Calculated properties

crystal  space group  case  theory  remark  ω_max(Γ) [cm^-1]  experiment
r-BN  R3m  -  rev-vdW-DF2  without LO-TO splitting  1347  highest zone-centre phonon 1366 cm⁻¹ (rhombohedral, ABC stacking, powder, Raman spectroscopy)
Rb2LiIrI6  P-3m1  P = 1 GPa  r2SCAN  without LO-TO splitting  256  -
BaSiN2  I-42d  +0.8% biaxial strain in the (110) plane  r2SCAN  without LO-TO splitting  992  -
Au2CaSiS4  Pmn21  -  PET-MAD-S 1.6 (machine-learned potential)  without LO-TO splitting  537  -
AuC2N3  Cmcm  biaxial ε_∥ = -1.2%, (001) plane  rVV10  without LO-TO splitting  2350  -
Sb2S2Te  R-3m  -  optB86b-vdW  without LO-TO splitting  251  -
HgCd4STe4  R3m  on the lattice of HgZn4STe4  PET-MAD-S 1.6 (machine-learned potential)  without LO-TO splitting  314  -
Ga2GeSb2Te7  P-3m1  using the Sc2GeSb2Te7 cell parameters  r²SCAN+rVV10  without LO-TO splitting  181  -
RhPtZnGa  Pmmm  -  PBEsol  without LO-TO splitting  231  -
TiCr5  C2/m  -  HSEsol  without LO-TO splitting  384  -
NaRb2TlCl6  R-3  -  r2SCAN  without LO-TO splitting  270  -
cesium tetrahydroaluminate  F-43m  -  HSE06  without LO-TO splitting  1798  -